Simulation summary

AuNi₃In₄ (P3m1) / DFT (PBEsol) / calculated density: 9.835 g cm⁻³ / mean nearest-neighbour distance: 2.577 Å / lattice parameter a: 3.201 Å / lattice parameter c: 15.84 Å / average nearest-neighbor distance at the 6-coordinate Ni site: 2.518 Å
Co₂SiO₄ (Fd3̄m), -3% biaxial strain in the (001) plane / DFT (PBE) (remark: doubtful) / out-of-plane strain normal to (001): 2.902 %
h-BN (P6₃/mmc), +1.2% uniaxial strain along [11-20] / DFT-LDA / strain energy Es: 3.004 meV per atom / uniaxial stress (tension positive): 10.26 GPa
PSe (P3̄m1), +1.5% uniaxial strain along [11-20] / DFT-LDA / cell volume per atom: 19.1 A^3/atom
PbSiGe₂ (P4̄m2) / MACE-MPA-0 (machine-learned potential) / second-order elastic constant C44: 21.24 GPa / Poisson's ratio (Voigt–Reuss–Hill average): 0.331 / isotropic aggregate VP: 3.352 km s⁻¹ / transverse wave speed cT in a polycrystalline solid: 1.687 km s⁻¹ / Debye characteristic temperature from elastic data: 189.4 K
InGa₂PAs₂ (Imm2) / DFT (PBEsol) / lattice parameter a: 4.037 Å / length of lattice vector b: 4.053 Å / lattice parameter c: 17.26 Å / calculated density: 5.117 g cm⁻³ / mean nearest-neighbour distance: 2.448 Å / shortest Ga–neighbor distance in the first coordination shell: 2.395 Å
tetragonal LaOCl (P4/nmm) / r2SCAN meta-GGA (remark: doubtful) / reciprocal of the direction-averaged inverse hole effective mass: 1.676 m_0
Pb₂SSe (R3̄m) / HSE06@PBE / theoretical smallest valence-to-conduction band gap at the same k-point: 0.595 eV [experiment: PbS0.5Se0.5 (alloy, Fm-3m): band gap = 0.33 eV (300 K)]
Mo2S3Se (P-6m2), P-6m2 order with 15% unlike pairs / PBE+D3(BJ) / calculated density: 5.699 g cm⁻³ / mean nearest-neighbour distance: 2.432 Å / lattice parameter a: 3.178 Å / lattice parameter c: 24.46 Å
PbBi (P4/mmm) / DFT (PBE) / D(E) averaged from about 0.2 eV below to about 0.2 eV above EF: 0.528 states/eV per atom / Fermi-surface average of vF: 11.02 10⁵ m/s
Sr₃ZrTi₂O₉ (Cmmm), -0.75% biaxial strain in the (001) plane / rigid-ion Morse (force field) / cell volume per atom: 12.7 A^3/atom
HfSi3C2Ge2 (P3m1), at 3 GPa / DFT (PBEsol) / D(E) averaged from about 0.2 eV below to about 0.2 eV above EF: 0.346 states/eV per atom
3R-MoSe2 (R3m), +1.5% biaxial strain in the (0001) plane, other dimensions held / GFN1-xTB (tight binding) (remark: doubtful: it relaxed to a cell whose proportions differ from the given one's by over 8%) / lowest zone-center optical phonon frequency (negative if imaginary): 127.8 cm^-1
Mg₅ZnO₆ (Cm) / HSE06@PBE / theoretical band gap Eg: 4.46 eV
CsLiTa₂O₆ (P4/mmm) / SevenNet-l3i5 (machine-learned potential) / lowest zone-center optical phonon frequency (negative if imaginary): -218.0 cm^-1
Pb₂HfZrO₆ (P4/mmm), at 16 GPa / HSE06@PBE / theoretical band gap Eg: 3.48 eV
Ga6P5As (C222) / PET-OMAD-S (machine-learned potential) (remark: without LO-TO splitting) / maximum zone-center phonon frequency (no LO-TO splitting): 368 cm^-1
CdHgSTe (P3m1), -1.5% biaxial strain in the (0001) plane / SevenNet-l3i5 (machine-learned potential) / cell volume per atom: 30.9 A^3/atom
Sc₂Ge₂S₅ (P3̄m1) / rev-vdW-DF2 / cell volume per atom: 20.7 A^3/atom
VS₂ (Pa3̄) / r2SCAN meta-GGA (remark: doubtful: it includes the strain energy of another functional's geometry) / total energy with respect to the Imma structure: -172.8 meV per atom
In2Al3As5 (R3m) / LDA (VWN) / theoretical smallest valence-to-conduction band gap at the same k-point: 0.545 eV
InGaAlSb₃ (P3m1) / PBE0 / theoretical smallest valence-to-conduction band gap at the same k-point: 1.271 eV
In8P5As3 (Pm) / DFT (PBEsol) (remark: doubtful: it includes the strain energy of another functional's geometry) / formation energy from the elements: -0.19 eV atom⁻¹
TaVCN (P31m), +0.75% uniaxial strain along [11-20] / PET-OMat-S (machine-learned potential) / strain energy Es: 0.881 meV per atom / uniaxial stress (tension positive): 3.734 GPa